Calculations on MoAm6O12 (R-3) with DFT (r2SCAN) yield an Am local moment of 5.27 μB and a Mo local moment of 0.34 μB. Calculations on Fe6CoRh5 (Immm) with DFT (r2SCAN) yield a Co local moment of 2.03 μB. Calculations on Ba2CuMgFe2F14 (C2/c) with r2SCAN+U yield a Cu local moment of -0.76 μB and a Fe local moment of 4.06 μB. As measured, SnPd2Yb (Fm-3m) has an ordered moment of 1.6 μB (for Yb, rare-earth Mössbauer spectroscopy). With DFT (r2SCAN), we obtain for L21 SnPd2Yb an Yb local moment of 0.41 μB. With DFT (r2SCAN), we obtain for HfTi2ZnN (P4/mmm) a Hf local moment of 0.04 μB and a Ti local moment of 0.25 μB. Calculations on CrCoN2 (I-42d) with DFT (r2SCAN) yield a Co local moment of 2.12 μB, a Cr local moment of -1.44 μB and a N local moment of 0.22 μB. Calculations on RuAg2Sr2O6 (C2/m) with DFT (r2SCAN) yield a Ru local moment of 1.05 μB. Calculations on PaCe3K3S8 (R-3m) with r2SCAN+rVV10 yield a Ce local moment of 1.00 μB and a Pa local moment of 0.88 μB. Calculations on SrEuCl2F2 (P4mm) with DFT (r2SCAN) yield a Eu local moment of 6.77 μB. With r2SCAN+U, we obtain for Fe2Cu3CaSb2O12 (Pn-3) a Cu local moment of -0.68 μB and a Fe local moment of 4.02 μB. With DFT (r2SCAN), we obtain for Pt2PdNi (R3m) a Ni local moment of 1.14 μB and a Pd local moment of 0.30 μB. Calculations on MnRb2Se3 (Cmcm) with r2SCAN+rVV10 yield a Mn local moment of 3.20 μB. Calculations on PaHBr2 (R3m) with r2SCAN+rVV10 yield a Pa local moment of 1.16 μB and a H local moment of 0.03 μB. With DFT (r2SCAN), we obtain for NbPbF6 (C2/m) a Nb local moment of 0.49 μB. Calculations on Mn2AgK3Br9 (P-3m1) with r2SCAN+U+rVV10 yield an Ag local moment of -0.15 μB and a Mn local moment of 4.38 μB. With DFT (r2SCAN), we obtain for Y3CuN (Cmcm) a Cu local moment of 0.04 μB. Calculations on Sr4BiAsN (Cmcm) with r2SCAN+rVV10 yield a N local moment of 0.36 μB. With r2SCAN+U, we obtain for BiFeSbO6 (P312) a Bi local moment of -0.06 μB and a Fe local moment of 3.89 μB. With r2SCAN+rVV10, we obtain for UCaTl2Se4 (P2/m) a U local moment of 2.00 μB. With r2SCAN+rVV10, we obtain for Pa3LiNa4Se8 (R-3m) a Pa local moment of 1.11 μB. Calculations on Cs3AgF7 (P4/mbm) with DFT (r2SCAN) yield an Ag local moment of 0.41 μB. Calculations on FrCrC2O6 (R-3) with r2SCAN+U yield a Cr local moment of 2.47 μB. With DFT (r2SCAN), we obtain for PaCd3Na4O8 (R-3m) a Cd local moment of 0.04 μB. With r2SCAN+rVV10, we obtain for NpCsGe2Br8 (R-3) a Np local moment of 3.74 μB. With DFT (r2SCAN), we obtain for Cd3KRb4F12 (Im-3m) a Cd local moment of 0.08 μB. Calculations on Pu4KCl12 (Im-3) with r2SCAN+U yield a Pu local moment of 4.93 μB. Calculations on NiSr2AsO6 (Fm-3m) with r2SCAN+U yield a Ni local moment of 1.76 μB and an O local moment of 0.18 μB. With DFT (r2SCAN), we obtain for FeRhPdPt (I-4m2) a Fe local moment of 3.45 μB, a Rh local moment of 1.01 μB, a Pd local moment of 0.44 μB and a Pt local moment of 0.50 μB. With DFT (r2SCAN), we obtain for CaSr3 (Pm-3m) a Sr local moment of 0.07 μB and a Ca local moment of 0.08 μB. With DFT (r2SCAN), we obtain for Ni10HfY (Pmmm) an Y local moment of -0.06 μB and a Hf local moment of -0.08 μB. Calculations on Fe5Mn2Cr (I4/mmm) with DFT (r2SCAN) yield a Cr local moment of -2.80 μB and a Mn local moment of 3.08 μB. Calculations on PuLiCsS3 (P2_1/m) with r2SCAN+rVV10 yield a Pu local moment of 3.99 μB.